Calculated properties

monoclinic Sn2GeSi in Cm; vdW-DF-C09; volume 28.5 Å^3/atom
CsLiBr2 in P4/nmm; DFT-PBE; volume 34.7 Å^3/atom
Rh2CdPb3 in Fmm2; MACE-MPA-0 (machine-learned potential); volume 22.0 Å^3/atom
trigonal NbVN2 in P3m1; PET-MAD-S 1.6 (machine-learned potential); volume 11.8 Å^3/atom
tetragonal Zn6Te3S2Se in P-4m2; DFT (LDA); volume 23.4 Å^3/atom
cubic CuInAl in F-43m; PET-OMAD-S (machine-learned potential); volume 18.0 Å^3/atom
CdCl2-type MgCl2; PBE+D3(BJ); volume 22.1 Å^3/atom [experiment: volume = 21.88 Å³/atom (diffraction)]
monoclinic InGaSe2 in Cm; PET-OMAD-S+D3(BJ) (machine-learned potential); volume 25.3 Å^3/atom
orthorhombic Ta3CN2 in Amm2; DFT-PBEsol; volume 11.5 Å^3/atom
Pd; DFT-PBE; volume 15.3 Å^3/atom [experiment: volume = 14.71 Å³/atom (diffraction)]
orthorhombic Ti2MoCo2Si3 in Cmcm; DFT (r2SCAN); volume 13.1 Å^3/atom
cubic perovskite KBiO3 in Pm-3m; MACE-MPA-0 (machine-learned potential); volume 16.0 Å^3/atom
AlAs; PBEsol+D3(BJ); volume 22.7 Å^3/atom [experiment: volume = 22.67 Å³/atom (diffraction)]
monoclinic Mg4Zn2CdO7 in C2/m; r2SCAN+rVV10; volume 10.0 Å^3/atom
WC-type ZrTe; DFT (r2SCAN); volume 24.3 Å^3/atom [experiment: volume = 23.68 Å³/atom (diffraction)]
In2AlGaAsSb3 in Amm2; LAK; volume 32.2 Å^3/atom
monoclinic MnBiSe2I in C2/m; MACE-MPA-0 (machine-learned potential); volume 28.5 Å^3/atom
triclinic Co3RhAg2Cu2 in P1; DFT-PBEsol; volume 12.7 Å^3/atom
VNbS4 in Cmmm; PET-OMat-S (machine-learned potential); volume 19.3 Å^3/atom
ZnSe; PET-OMAD-S+D3(BJ) (machine-learned potential); volume 21.7 Å^3/atom [experiment: volume = 22.76 Å³/atom (diffraction)]
α-quartz SiO2 in P3121; rigid-ion Morse (force field); volume 12.7 Å^3/atom [experiment: volume = 12.56 Å³/atom (diffraction)]
Mg2Cd3O5 in Cm; DFT-PBEsol; volume 14.3 Å^3/atom
cubic InN; DFT-PBEsol; volume 15.5 Å^3/atom [experiment: InN (P63mc): volume = 15.39 Å³/atom (diffraction)]
In3GaTeSe3 in Cm; PBE+D3(BJ); volume 29.4 Å^3/atom
orthorhombic LaCo2Ni2Zn in Ama2; PET-OMat-S (machine-learned potential); volume 14.9 Å^3/atom
monoclinic ZrMo2S6 in Cm; GFN1-xTB (tight binding); volume 18.9 Å^3/atom
CrB-type CaSi; PET-OMat-S (machine-learned potential); volume 23.8 Å^3/atom [experiment: volume = 24.22 Å³/atom (diffraction)]
trigonal SnSiGe2 in P3m1; PET-MAD-S 1.6 (machine-learned potential); volume 25.3 Å^3/atom
L21 VCo2Al; DFT-PBEsol; volume 11.5 Å^3/atom
TaNbO5 in Cm; PET-MAD-S 1.6+D3(BJ) (machine-learned potential); volume 13.8 Å^3/atom
orthorhombic InGaAlP3 in Imm2; PET-MAD-S 1.6 (machine-learned potential); volume 22.1 Å^3/atom
orthorhombic In4PAs3 in Pmm2; GFN1-xTB (tight binding); volume 27.7 Å^3/atom